Calculated properties

| Crystal | Space group | System | measured | Method | Remark | Average volume per atom [Å3/atom] |
|---|---|---|---|---|---|---|
| P4Sc5Se | R-3m | - | - | r2SCAN+D3(BJ)-ATM | - | 18.9 |
| FeRuN4 | P21212 | - | - | DFT-PBEsol | - | 8.1 |
| Au3Mg4 | I4/mmm | - | - | EAM (force field) | doubtful: it relaxed to a cell whose proportions differ from the given one's by over 8% | 19.6 |
| AlK2O6Ta | P4/mmm | P4/mmm-ordered, unlike-pair fraction 67% | - | DFT-r2SCAN | - | 12.0 |
| Ca2O2Se2Zr | I4/mmm | - | - | DFT-r2SCAN | - | 19.2 |
| CoPd2PtS6 | R-3 | - | - | DFT-r2SCAN | - | 17.2 |
| MnNb2 | I4/mmm | - | - | DFT-HSE06 | - | 15.5 |
| Bi2KO6Sc | R3 | R3-ordered, unlike-pair fraction 38% | - | DFT-PBEsol | - | 14.5 |
| HfZrTi2N4 | R3m | at 9 GPa | - | DFT-PBEsol | - | 10.2 |
| CdS3Zn2 | P3m1 | - | - | DFT-HSE06 | - | 21.8 |
| Ge2HfTaW2 | P4mm | - | - | DFT-PBEsol | - | 16.6 |
| FeGa4Sc2Sn2 | I4/mmm | -0.75% (001) biaxial strain | - | DFT-PBEsol | - | 18.3 |
| Au6Fe2Ni | C2/m | - | - | MACE-MPA-0 (machine-learned potential) | - | 16.1 |
| ScSi2 | Cmcm | - | ScSi2 (P6/mmm): volume = 14.97 Å³/atom (diffraction) | HSE12s+SOC | - | 16.6 |
| F6MoV | R-3 | - | - | PET-OMat-S (machine-learned potential) | - | 14.7 |
| Cd2Ge3O8 | C2/m | - | - | DFT-r2SCAN | - | 11.5 |
| CaO6Sr5 | C2/m | -2% (010) biaxial strain | - | DFT-PBEsol | - | 15.9 |
| C18H14O2Se2 | P-1 | -1.5% (010) biaxial strain | - | rVV10 | - | 10.4 |
| In2S8Zn5 | I-4m2 | +1.6% [110] uniaxial strain | - | DFT-PBEsol | - | 21.2 |
| AlAu2Zr | P63/mmc | -2.4% (0001) biaxial strain | - | EAM (force field) | - | 19.7 |
| P2ScSm | R-3m | - | - | MACE-MPA-0 (machine-learned potential) | - | 21.5 |
| BaCuTe2 | P4/nmm | -0.5% biaxial strain in the (001) plane | - | DFT-PBEsol | - | 29.2 |
| Mo3Ru3Ga2 | R3m | - | - | r2SCAN+SOC | - | 14.4 |
| Co2Ge3La2PbSi2 | Iba2 | - | - | DFT-PBEsol | - | 18.7 |